Crystal & Symmetry & System & Method & Cell volume per atom [Å3/atom] & measured \\
\hline
C4HN5 & P21/c & +0.8% biaxial strain in the (010) plane & PET-MAD-S 1.6+D3(BJ) (machine-learned potential) & 12.7 & unstrained C4HN5 (P21/c): volume = 12.72 Å³/atom (200 K, diffraction) \\
tetragonal RuPtPdSi3 & P4mm, No. 99 & - & LDA & 13.3 & - \\
trigonal Zr6CO2 & P-31m, No. 162 & - & HISS & 16.0 & - \\
trigonal CaZn5Se2Te4 & P3m1, No. 156 & - & HSE06 & 29.0 & - \\
monoclinic C4H10Cl2N6O4Zn & P2_1/c, No. 14 & at 4 GPa & PBEsol & 8.9 & C4H10Cl2N6O4Zn (P21/c) at ambient pressure: volume = 10.23 Å³/atom (diffraction) \\
cubic RuAl2 & Fm-3m, No. 225 & - & MACE-MPA-0 (machine-learned potential) & 16.9 & - \\
monoclinic CsAgAu2Se2 & C2/m, No. 12 & -0.8% biaxial strain in the (001) plane & HSE06 & 34.8 & - \\
CsScSe2 & C2/c & - & PBEsol & 37.4 & - \\